First-principles data

Zn3PCl3 (Pm) was studied in PET-OMat-S (machine-learned potential), where its incompressibility equals 27 GPa.
BiSbSe3 (Pmn21) was studied in DFT-LDA (remark: doubtful: it includes the strain energy of another functional's geometry), where its formation enthalpy equals -0.2 eV atom⁻¹.
Within GGA-PBEsol, BaSrCuO2Se (I4/mmm) (biaxial ε_∥ = +1%, (001) plane) is found to have a lowest zone-centre optic mode frequency (negative when imaginary) of 82.14 1/cm.
Ag2Cu2TiSe4 (I-42m) was studied in MACE-MPA-0 (machine-learned potential), where its formation enthalpy equals -0.5 eV atom⁻¹.
Within GGA-PBEsol, ScIrSn (F-43m) is found to have a volume of 21 Å3/atom.
BaCaAg2Sn2 (C2) was studied in r²SCAN, where its DOS within ~0.4 eV of E_F equals 0.285 states/eV per atom, its ω_max(Γ) of the simulation cell equals 164.6 1/cm and its ΔH_mix relative to BaAgSn (Imm2) and CaAgSn (Imm2) equals 13.19 meV atom⁻¹.
β-cristobalite SiO2 (I-42d) (+1% uniaxial deformation along [100]) was studied in RS-DDH, where its calculated minimum direct band gap equals 10.15 eV. When unstrained SiO2 (P42/mnm) is measured, the optical gap is 8.75 eV (single crystal, 290 K, optical absorption threshold).
orthorhombic InS (Pnnm) was studied in PET-OMAD-S (machine-learned potential) (remark: without LO-TO splitting), where its highest optical phonon frequency at Γ equals 314 1/cm. In experiments on it, the highest zone-centre phonon is 317.6 cm⁻¹ (single crystal, 300 K, Raman scattering).
Li3Cl2At (Imm2) (biaxial ε_∥ = +2.4%, (001) plane) was studied in rev-vdW-DF2, where its calculated minimum direct band gap equals 3.463 eV.
RuAg (P3m1) (lattice fixed to that of RuIr) was studied in GGA-PBEsol, where its ρλ along the c-axis equals 14.67 10⁻¹⁶ Ω m².
SrAgAs (P-6m2) was studied in r²SCAN, where its cell parameter a equals 4.492 Å, its unit cell dimension c equals 4.351 Å, its density equals 5.907 g/cm3, its nearest-neighbor distance averaged over all atoms equals 2.857 Å and its Ag–neighbour distance averaged over the 3 closest atoms equals 2.593 Å.
Ti2InC MAX phase (-0.75% uniaxial deformation along [0001]) was studied in LDA (VWN), where its DOS within ~0.2 eV of E_F equals 0.319 states/eV per atom.
HgSiPH (P3m1) was studied in rev-vdW-DF2, where its formation enthalpy equals 0.0 eV atom⁻¹.
Rb2AuF (Cmcm) was studied in WC, where its volume equals 29 Å3/atom.
Mg4AgPt3Sb4 (P-43m) was studied in r²SCAN, where its Debye temperature derived from elastic moduli equals 258.0 K.
Cd4TaNbN6 (C2) was studied in DFT-LDA, where its average electron effective mass equals 0.48 m_0.